Simulation summary

With PBEsol, we obtain for orthorhombic Sr₂AuC in No. 63 a heat of formation of 0.23 eV per atom.
With PET-OMat-S (machine-learned potential), we obtain for tetragonal Mn₄CoNi₅ in No. 123 (remark: doubtful: it relaxed to a cell whose proportions differ from the given one's by over 8%) a shear modulus (VRH average) of 55.28 GPa, a Young's modulus (Voigt–Reuss–Hill average) of 147.2 GPa, a C11 of 218.3 GPa, a C12 of 63.38 GPa, a C13 of 150.8 GPa and a C33 of 203.2 GPa.
Calculations on Al5PAs4 in R3m (-0.5% biaxial strain in the (0001) plane) with GFN1-xTB (tight binding) yield an atomic volume of 21.4 Å3/atom.
Calculations on monoclinic YInGa₄N₆ in No. 8 with PBE yield a CBM effective mass of 0.16 m_0.
With PBE, we obtain for PtSiCSn in P3m1 (at 6 GPa) a unit-cell edge length a of 3.242 Å, a lattice parameter c of 13.96 Å, a ρ of 9.252 g/cc, a mean nearest-neighbour distance of 2.127 Å, a minimum first-shell coordination distance d_min of Sn of 2.091 Å and a distance from Sn to its farthest first-shell neighbor of 2.734 Å.
Calculations on rocksalt sodium bromide (+4.5% biaxial strain in the (001) plane, other dimensions held) with GW (G0W0@PBE) yield a calculated lowest direct bandgap of 6.296 eV. Measurements on unstrained NaBr (NaCl structure, Fm-3m) find a band gap of 7.5 eV (approximate value).
With HSE06, we obtain for a sheet of germanium(II) selenide (+2% uniaxial strain in its plane, at right angles to a shortest lattice vector, other dimensions held) a valence band maximum below the vacuum level of 4.53 eV.
With PET-OMat-S (machine-learned potential), we obtain for trigonal WSiC₂ in No. 156 (+1.12% shear strain between [11-20] and [0001]) (remark: doubtful) an elastic strain energy of 0.226 meV per atom and a τ_shear of 0.557 GPa.
Calculations on orthorhombic magnesium gallium sulfide in No. 66 with PET-OMat-S (machine-learned potential) yield a heat of formation of -0.76 eV per atom.
With PBEsol, we obtain for orthorhombic VOSe in No. 65 a heat of formation of -1.45 eV per atom.
Calculations on orthorhombic In₂AlNAs₂ in No. 44 (+3.6% shear strain between [001] and [010]) with SCAN yield a density of states N(E) averaged over approximately EF ± 0.2 eV of 0.053 states/eV per atom.
Calculations on hexagonal gadolinium trichloride (-1% uniaxial strain along [0001]) with PBEsol yield a mean strain normal to the load axis of 0.517 %.
With PBE, we obtain for ScPO4 in I-4 (+2.4% biaxial strain in the (001) plane) an atomic volume of 22.2 Å3/atom. As measured, unstrained ScPO4 (I41/amd) has a volume of 10.50 Å³/atom (diffraction).
With PBEsol, we obtain for monoclinic Li₂MnO₂F in No. 9 (-1% biaxial strain in the (001) plane) a unit-cell edge length a of 5.012 Å, a b lattice parameter of 8.654 Å, a lattice parameter c of 5.065 Å, a ρ of 3.858 g/cc, a mean nearest-neighbour distance of 1.932 Å and a minimum first-shell coordination distance d_min of O of 1.888 Å.
With LDA, we obtain for h-boron nitride in No. 194 (-1.2% biaxial strain in the (0001) plane) an atomic volume of 8.2 Å3/atom. Experimentally, unstrained BN (P63/mmc) has a volume of 9.04 Å³/atom (diffraction).
With Tersoff (force field), we obtain for trigonal ordered Ge₀.₇₅Si₀.₂₅ in No. 156 (-1.5% uniaxial strain along [0001]) an elastic strain energy of 2.491 meV per atom and an applied uniaxial stress (σ > 0 for tension) of -2.432 GPa.
With PW91, we obtain for Na2KBiF6 in Fm-3m a calculated E_gap of 3.34 eV.
With LDA, we obtain for tetragonal ordered CsSn₀.₅Ge₀.₅Br₃ in No. 83 (+2.4% biaxial strain in the (100) plane, other dimensions held) a hole conductivity effective mass (directional harmonic mean) of 0.059 m_0.
Calculations on hexagonal Ni₆GeSi₂ in No. 189 with LAK yield a density of states N(E) averaged over approximately EF ± 0.2 eV of 0.341 states/eV per atom.
Calculations on monoclinic B₄AlSbAs₄ in No. 8 (+1.5% shear strain between [010] and [001]) with HSE06@PBE yield a calculated E_gap of 1.24 eV.
Calculations on tetragonal YMnC in No. 129 with PBEsol yield a C33 of 136.7 GPa, a C44 of 38.27 GPa, a νH of 0.298, an isotropic aggregate VP of 5.474 km/s, a speed of sound (shear waves, polycrystal) of 2.937 km/s and a ΘD (elastic) of 400.8 K.
With r²SCAN, we obtain for tetragonal LiH₂N (-3% biaxial strain in the (110) plane) a calculated E_gap of 4.03 eV.
With PBE0@PBE, we obtain for W3MoSSe7 in P3m1 (-1% biaxial strain in the (0001) plane) a calculated E_gap of 1.97 eV.
With PBE, we obtain for orthorhombic IrCrO₄ in No. 65 (remark: not the ground state) a ρ of 8.282 g/cc, a mean nearest-neighbour distance of 1.931 Å, a unit-cell edge length a of 6.350 Å, a b lattice parameter of 6.355 Å, a lattice parameter c of 3.063 Å and a ⟨dNN⟩ (Ir site, 6-fold coordination) of 1.982 Å.
Calculations on trigonal Ge₂SbGaTe₅ in No. 156 with rSCAN (remark: doubtful: it includes the strain energy of another functional's geometry) yield a heat of formation of -0.08 eV per atom.
Calculations on elemental silicon with PBEsol yield a νH of 0.231, a Vickers hardness predicted by an empirical model of 9.304 GPa, an isotropic aggregate VP of 8.696 km/s, a speed of sound (shear waves, polycrystal) of 5.145 km/s and a ΘD (elastic) of 624.7 K. When it is measured, the Poisson's ratio is 0.23 (substrate), the Vickers hardness is 11.7 GPa (175 g load), the longitudinal speed of sound is 8.95 km/s (298 K, isotropic average from elastic moduli), the transverse speed of sound is 5.32 km/s (298 K, quasi-isotropic) and the Debye temperature is 640 K (diamond, 300 K).
Calculations on GeSi3 in P-3m1 with GFN1-xTB (tight binding) yield an atomic volume of 22.6 Å3/atom.
Calculations on rhombohedral CoAg₂Cu₂ in No. 160 (+1.5% biaxial strain in the (0001) plane, other dimensions held) with MACE-MPA-0 (machine-learned potential) yield an elastic strain energy of 5.624 meV per atom and a ⟨σ∥⟩ (tension positive) of 3.961 GPa.
Calculations on CdZnSeTe in R3m with Stillinger-Weber (force field) (remark: without LO-TO splitting) yield a highest phonon wavenumber at q = 0 (without LO–TO splitting) of 297 cm^-1.
With PBE, we obtain for rhombohedral cadmium germanium nitride in No. 160 (+2% biaxial strain in the (0001) plane) a unit-cell edge length a of 3.416 Å, a lattice parameter c of 17.22 Å, a ρ of 6.100 g/cc, a mean nearest-neighbour distance of 1.960 Å, a minimum first-shell coordination distance d_min of N of 1.778 Å and a distance from N to its farthest first-shell neighbor of 2.312 Å.
Calculations on rhombohedral Nb₅C₂Ge₂Sn in No. 160 with PET-MAD-S 1.6 (machine-learned potential) yield an atomic volume of 17.9 Å3/atom.
Calculations on trigonal ordered Cd₀.₅Zn₀.₅O in No. 156 (+0.5% biaxial strain in the (0001) plane) with MACE-MPA-0 (machine-learned potential) yield a lowest zone-centre optic mode frequency (negative when imaginary) of 68.64 cm^-1.